First-principles data

USb2 in P4/nmm by PBEsol+SOC (remark: not the ground state) -> density of states within about 0.2 eV of the Fermi level 1.934 states/eV per atom, largest spin moment on one atom 1.331 μB, largest orbital moment on one atom, in size 2.410 μB, energy relative to the Pnma structure -46.06 meV/atom; vs measured: ordered moment = 1.9 μB (for U, at a low temperature, by neutron diffraction, on a single crystal)
SbBSe in R-3m, under biaxial strain of +1.5% in the (0001) plane by r2SCAN-L -> density of states within about 0.2 eV of the Fermi level 0.138 states/eV per atom
PbCdSn2Se4 in I4/mmm by SCAN -> density of states within about 0.2 eV of the Fermi level 0.053 states/eV per atom
ScRhSnAl4 in P4/mmm, +1% biaxial strain parallel to (100), zero out-of-plane strain by DFT-PBEsol -> density of states within about 0.2 eV of the Fermi level 0.353 states/eV per atom, energy relative to the unstrained cell 2.765 meV/atom, mean in-plane stress, positive in tension 2.419 GPa
ZrAuSn in P-6m2 by revTPSS -> density of states within about 0.2 eV of the Fermi level 0.545 states/eV per atom
Nb5Se4 in I4/m, +0.75% shear strain between [001] and [100] by DFT-r2SCAN -> density of states within about 0.2 eV of the Fermi level 0.515 states/eV per atom, energy relative to the unstrained cell 0.253 meV/atom, shear stress 0.565 GPa
MgSc4Co5 in P4/mmm, constrained to the MgV4Co5 lattice by optB88-vdW (remark: doubtful) -> density of states within about 0.2 eV of the Fermi level 0.365 states/eV per atom
Sc2PbSb in Cmcm by DFT-PBEsol -> density of states within about 0.2 eV of the Fermi level 0.422 states/eV per atom, shear modulus (Hill average) 32.02 GPa, Young's modulus (Hill average) 83.26 GPa, Poisson's ratio (Hill average) 0.300, longitudinal speed of sound in a polycrystal 3.975 km/s, transverse speed of sound in a polycrystal 2.125 km/s
Mo4Ag3 in Fmmm by DFT-PBEsol -> density of states within about 0.2 eV of the Fermi level 0.736 states/eV per atom, shear modulus (Hill average) 50.96 GPa, Young's modulus (Hill average) 141.0 GPa, Poisson's ratio (Hill average) 0.383, longitudinal speed of sound in a polycrystal 5.025 km/s, transverse speed of sound in a polycrystal 2.188 km/s
In3As2Sb in Immm by DFT-r2SCAN -> density of states within about 0.2 eV of the Fermi level 0.514 states/eV per atom
In2B2NAs3 in Amm2, at 9 GPa by DFT-r2SCAN -> density of states within about 0.2 eV of the Fermi level 0.356 states/eV per atom
NiRhAl4 in P3m1 by DFT (LDA) (remark: doubtful) -> density of states within about 0.2 eV of the Fermi level 0.436 states/eV per atom
Sr2Ti2O5 in P4/mmm by DFT-PBEsol -> density of states within about 0.2 eV of the Fermi level 0.416 states/eV per atom, shear modulus (Hill average) 80.70 GPa, Young's modulus (Hill average) 203.6 GPa, elastic constant C11 313.6 GPa, elastic constant C12 140.6 GPa, elastic constant C13 72.78 GPa
CuWS2Se2 in P-3m1 by TM -> density of states within about 0.2 eV of the Fermi level 0.787 states/eV per atom
Ba2Cu2AsSbF2 in P4mm, under biaxial strain of +2.4% in the (001) plane by DFT-r2SCAN -> density of states within about 0.2 eV of the Fermi level 0.344 states/eV per atom, mean in-plane stress, positive in tension 1.726 GPa
RhAgCu2 in Pmm2 by DFT-HSE06 -> density of states within about 0.2 eV of the Fermi level 0.405 states/eV per atom
Nb3Sb2 in R-3m by r2SCAN+D3(BJ)-ATM -> density of states within about 0.2 eV of the Fermi level 0.650 states/eV per atom
HfTiP in P-62m by DFT-HSE06 -> density of states within about 0.2 eV of the Fermi level 0.441 states/eV per atom
BaIr2B2 in I4/mmm by WC -> density of states within about 0.2 eV of the Fermi level 0.255 states/eV per atom
CdMnO3 in I4/mcm by WC (remark: not the ground state) -> density of states within about 0.2 eV of the Fermi level 0.086 states/eV per atom, spin polarisation near the Fermi level 96.62 %, largest spin moment on one atom 2.682 μB
Pd4Ag5 in C2/m by MS-PBEl -> density of states within about 0.2 eV of the Fermi level 0.370 states/eV per atom
MnAu6Cd in C2/m by DFT-PBEsol -> density of states within about 0.2 eV of the Fermi level 0.375 states/eV per atom, spin polarisation near the Fermi level -21.44 %, largest spin moment on one atom 3.994 μB
FePd4Pt4 in C2/m by DFT-PBEsol -> density of states within about 0.2 eV of the Fermi level 1.221 states/eV per atom, spin polarisation near the Fermi level -4.63 %, largest spin moment on one atom 3.277 μB
Cd7Al in Fm-3m by DFT (LDA) (remark: doubtful) -> density of states within about 0.2 eV of the Fermi level 0.330 states/eV per atom